DFT-PBEsol run on calcium cobalt germanide (CaCo2Ge2) (space group I4/mmm, #139) finished: crystallographic density D_x = 6.432 g cm⁻³, average nearest-neighbor distance ⟨d_NN⟩ = 2.459 angstrom, a = 3.916 angstrom, unit-cell edge length c = 10.21 angstrom, average Co-site bond length (4 nearest neighbors) = 2.305 angstrom [observed: a = 4, c = 10.33 Å]
DFT-PBEsol run on Heusler ScPd2Al finished: crystallographic density D_x = 7.540 g cm⁻³, average nearest-neighbor distance ⟨d_NN⟩ = 2.731 angstrom, a = 6.307 angstrom, average Sc-site bond length (8 nearest neighbors) = 2.731 angstrom
DFT-PBEsol run on B11 TiAu (space group P4/nmm, #129) finished: crystallographic density D_x = 12.38 g cm⁻³, average nearest-neighbor distance ⟨d_NN⟩ = 2.702 angstrom, a = 3.305 angstrom, unit-cell edge length c = 6.017 angstrom, average Au-site bond length (12 nearest neighbors) = 2.911 angstrom [observed: a = 3.335, c = 6.028 Å]
DFT-PBEsol run on SrGaSiH (space group P3m1, #156) finished: crystallographic density D_x = 4.286 g cm⁻³, average nearest-neighbor distance ⟨d_NN⟩ = 2.099 angstrom, a = 4.150 angstrom, unit-cell edge length c = 4.843 angstrom, average Si-site bond length (3 nearest neighbors) = 2.447 angstrom [observed: a = 4.188, c = 5.003 Å (diffraction)]
DFT-r2SCAN run on Al4P3Sb (space group R3m) finished: crystallographic density D_x = 2.973 g cm⁻³, average nearest-neighbor distance ⟨d_NN⟩ = 2.400 angstrom, a = 3.987 angstrom, unit-cell edge length c = 39.27 angstrom, average Sb-site bond length (4 nearest neighbors) = 2.581 angstrom
DFT-r2SCAN run on Si4Ge3C (space group P-43m, #215) finished: crystallographic density D_x = 3.945 g cm⁻³, average nearest-neighbor distance ⟨d_NN⟩ = 2.151 angstrom, a = 5.242 angstrom, average nearest-neighbor distance around C (CN = 4) = 2.024 angstrom, average nearest-neighbor distance around Ge (CN = 4) = 2.363 angstrom
DFT-PBEsol run on ordered Ta0.75Nb0.25P (space group C2, #5) finished: crystallographic density D_x = 10.18 g cm⁻³, average nearest-neighbor distance ⟨d_NN⟩ = 2.511 angstrom, a = 4.686 angstrom, unit-cell edge length b = 11.28 angstrom, unit-cell edge length c = 4.686 angstrom, β (conventional cell) = 90.09 degrees
DFT-PBEsol run on B2 BePd (space group Pm-3m, #221) finished: crystallographic density D_x = 8.739 g cm⁻³, average nearest-neighbor distance ⟨d_NN⟩ = 2.424 angstrom, a = 2.799 angstrom, average Be-site bond length (8 nearest neighbors) = 2.424 angstrom [observed: density 8.54 g/cm³ (X-ray density), a = 2.82 Å (cP2)]
DFT-PBEsol run on vanadium selenide (VSe) (space group P63/mmc, #194) (remark: not the ground state) finished: crystallographic density D_x = 6.485 g cm⁻³, average nearest-neighbor distance ⟨d_NN⟩ = 2.553 angstrom, a = 3.655 angstrom, unit-cell edge length c = 5.750 angstrom, average V-site bond length (8 nearest neighbors) = 2.634 angstrom [observed: a = 3.58, c = 5.98 Å (NiAs type)]
DFT-r2SCAN run on Ti2NbCN2 (space group I4mm, #107) finished: crystallographic density D_x = 6.230 g cm⁻³, average nearest-neighbor distance ⟨d_NN⟩ = 2.111 angstrom, a = 3.055 angstrom, unit-cell edge length c = 13.06 angstrom, average Ti-site bond length (6 nearest neighbors) = 2.163 angstrom
DFT-PBEsol run on Pt-Cu compound PtCu3 (space group Pm-3m, #221), +1.2% [001] uniaxial strain finished: crystallographic density D_x = 12.95 g cm⁻³, average nearest-neighbor distance ⟨d_NN⟩ = 2.581 angstrom, distance from platinum to the closest atom in its first coordination shell = 2.581 angstrom, first-shell Pt bond distance (max.) = 2.603 angstrom, average Poisson strain = -0.487 %
DFT-PBEsol run on titanium aluminum nitride (TiAlN2) (space group P4/nmm, #129) finished: crystallographic density D_x = 4.820 g cm⁻³, average nearest-neighbor distance ⟨d_NN⟩ = 2.029 angstrom, a = 2.910 angstrom, unit-cell edge length c = 8.371 angstrom, average Ti-site bond length (6 nearest neighbors) = 2.096 angstrom
DFT-PBEsol run on cadmium silicide (CdSi2) (space group P-3m1, #164) finished: crystallographic density D_x = 4.859 g cm⁻³, average nearest-neighbor distance ⟨d_NN⟩ = 2.533 angstrom, a = 3.704 angstrom, unit-cell edge length c = 4.849 angstrom, average Cd-site bond length (6 nearest neighbors) = 2.877 angstrom
DFT-PBEsol run on niobium molybdenum hafnium carbide (NbMoHfC) (space group P-6m2, #187) finished: crystallographic density D_x = 10.39 g cm⁻³, average nearest-neighbor distance ⟨d_NN⟩ = 2.361 angstrom, a = 3.082 angstrom, unit-cell edge length c = 14.74 angstrom, average Hf-site bond length (12 nearest neighbors) = 3.075 angstrom
DFT-PBEsol run on Ti2InC MAX phase finished: crystallographic density D_x = 6.298 g cm⁻³, average nearest-neighbor distance ⟨d_NN⟩ = 2.330 angstrom, a = 3.108 angstrom, unit-cell edge length c = 14.03 angstrom, average In-site bond length (12 nearest neighbors) = 3.054 angstrom [observed: density 6.19 g/cm³ (X-ray diffraction), a = 3.13, c = 14.06 Å (MAX phase)]
DFT-PBEsol run on AlBNP (space group R3m, #160) finished: crystallographic density D_x = 3.003 g cm⁻³, average nearest-neighbor distance ⟨d_NN⟩ = 1.765 angstrom, a = 3.159 angstrom, unit-cell edge length c = 15.89 angstrom, average P-site bond length (3 nearest neighbors) = 1.968 angstrom
DFT-PBEsol run on K-Au compound KAu2 (space group P6/mmm, #191) finished: crystallographic density D_x = 8.734 g cm⁻³, average nearest-neighbor distance ⟨d_NN⟩ = 2.930 angstrom, a = 4.599 angstrom, unit-cell edge length c = 4.495 angstrom, average K-site bond length (12 nearest neighbors) = 3.479 angstrom
DFT-PBEsol run on ordered Na0.75Li0.25I (space group Pm-3m, #221) finished: crystallographic density D_x = 3.872 g cm⁻³, average nearest-neighbor distance ⟨d_NN⟩ = 3.151 angstrom, a = 6.302 angstrom, average nearest-neighbor distance around Na (CN = 6) = 3.151 angstrom, average nearest-neighbor distance around Li (CN = 6) = 3.151 angstrom
DFT-PBEsol run on Hf-Cd compound HfCd3 (space group I4/mmm, #139) finished: crystallographic density D_x = 10.52 g cm⁻³, average nearest-neighbor distance ⟨d_NN⟩ = 3.041 angstrom, a = 4.409 angstrom, unit-cell edge length c = 8.378 angstrom, average Cd-site bond length (12 nearest neighbors) = 3.066 angstrom
DFT-PBEsol run on lanthanum rhodium silicide (LaRh2Si2) (space group I4/mmm, #139) finished: crystallographic density D_x = 7.769 g cm⁻³, average nearest-neighbor distance ⟨d_NN⟩ = 2.554 angstrom, a = 4.092 angstrom, unit-cell edge length c = 10.23 angstrom, average Rh-site bond length (4 nearest neighbors) = 2.399 angstrom
DFT-PBEsol run on GaIn2 (space group Fm-3m) finished: crystallographic density D_x = 6.632 g cm⁻³, average nearest-neighbor distance ⟨d_NN⟩ = 2.898 angstrom, a = 6.693 angstrom, average Ga-site bond length (8 nearest neighbors) = 2.898 angstrom
DFT-PBEsol run on antiperovskite Ti3InC (space group Pm-3m, #221) finished: crystallographic density D_x = 6.062 g cm⁻³, average nearest-neighbor distance ⟨d_NN⟩ = 2.274 angstrom, a = 4.200 angstrom, average In-site bond length (12 nearest neighbors) = 2.970 angstrom [observed: a = 4.199 Å (perovskite)]
DFT-PBEsol run on BaSi (space group Cmcm) finished: crystallographic density D_x = 4.573 g cm⁻³, average nearest-neighbor distance ⟨d_NN⟩ = 2.907 angstrom, a = 4.937 angstrom, unit-cell edge length b = 11.94 angstrom, unit-cell edge length c = 4.074 angstrom, average Ba-site bond length (15 nearest neighbors) = 3.759 angstrom [observed: density 4.433 g/cm³ (X-ray), a = 5.028, b = 11.929, c = 4.131 Å (diffraction, on the paper's own axes)]
DFT-PBEsol run on Zn-Pb compound Zn2Pb (space group Fm-3m, #225) finished: crystallographic density D_x = 8.104 g cm⁻³, average nearest-neighbor distance ⟨d_NN⟩ = 2.823 angstrom, a = 6.519 angstrom, average Zn-site bond length (4 nearest neighbors) = 2.823 angstrom
DFT-PBEsol run on ordered Cs0.25Li0.75F (space group Pm-3m, #221) finished: crystallographic density D_x = 2.877 g cm⁻³, average nearest-neighbor distance ⟨d_NN⟩ = 2.550 angstrom, a = 5.099 angstrom, average nearest-neighbor distance around Li (CN = 6) = 2.550 angstrom, average nearest-neighbor distance around Cs (CN = 6) = 2.550 angstrom
DFT-PBEsol run on beta-SiC, +1.2% [110] uniaxial strain finished: crystallographic density D_x = 3.178 g cm⁻³, average nearest-neighbor distance ⟨d_NN⟩ = 1.891 angstrom, distance from silicon to the closest atom in its first coordination shell = 1.891 angstrom, first-shell Si bond distance (max.) = 1.899 angstrom, average Poisson strain = -0.194 % [observed: unstrained SiC (3C, F-43m): density 3.21 g/cm³]
DFT-PBEsol run on fluorite-type LaH2, +3% biaxial strain parallel to (001) finished: crystallographic density D_x = 5.222 g cm⁻³, average nearest-neighbor distance ⟨d_NN⟩ = 2.444 angstrom, distance from lanthanum to the closest atom in its first coordination shell = 2.444 angstrom, first-shell La bond distance (max.) = 2.444 angstrom, ε_⊥ (normal to the (001) plane) = -3.561 % [observed: unstrained LaH2 (fcc, Fm-3m): density 5.14 g/cm³]
DFT-PBEsol run on MAX-phase Ti2AlN finished: crystallographic density D_x = 4.411 g cm⁻³, average nearest-neighbor distance ⟨d_NN⟩ = 2.250 angstrom, a = 2.965 angstrom, unit-cell edge length c = 13.53 angstrom, average N-site bond length (6 nearest neighbors) = 2.062 angstrom [observed: density 4.31 g/cm³ (hexagonal H phase, 298 K, calculated from lattice parameters), a = 2.999, c = 13.65 Å]
DFT-r2SCAN run on LiAsCl6 (space group R-3) finished: crystallographic density D_x = 2.704 g cm⁻³, average nearest-neighbor distance ⟨d_NN⟩ = 2.312 angstrom, a = 6.130 angstrom, unit-cell edge length c = 16.68 angstrom, mean first-shell distance at the Cl site = 2.268 angstrom
DFT-PBEsol run on ordered Sn0.5Ge0.5O2 (space group I41md, #109) finished: crystallographic density D_x = 6.518 g cm⁻³, average nearest-neighbor distance ⟨d_NN⟩ = 1.914 angstrom, a = 6.528 angstrom, unit-cell edge length c = 6.106 angstrom, average nearest-neighbor distance around Sn (CN = 6) = 2.047 angstrom, average nearest-neighbor distance around Ge (CN = 6) = 1.930 angstrom
DFT-PBEsol run on scandium yttrium gallium nitride (ScYGaN3) (space group P3m1, #156) finished: crystallographic density D_x = 5.860 g cm⁻³, average nearest-neighbor distance ⟨d_NN⟩ = 2.239 angstrom, a = 3.233 angstrom, unit-cell edge length c = 7.690 angstrom, average Y-site bond length (6 nearest neighbors) = 2.346 angstrom
DFT-PBEsol run on HfWNb2N4 (space group P-6m2) finished: crystallographic density D_x = 11.91 g cm⁻³, average nearest-neighbor distance ⟨d_NN⟩ = 2.172 angstrom, a = 2.968 angstrom, unit-cell edge length c = 11.04 angstrom, average W-site bond length (6 nearest neighbors) = 2.159 angstrom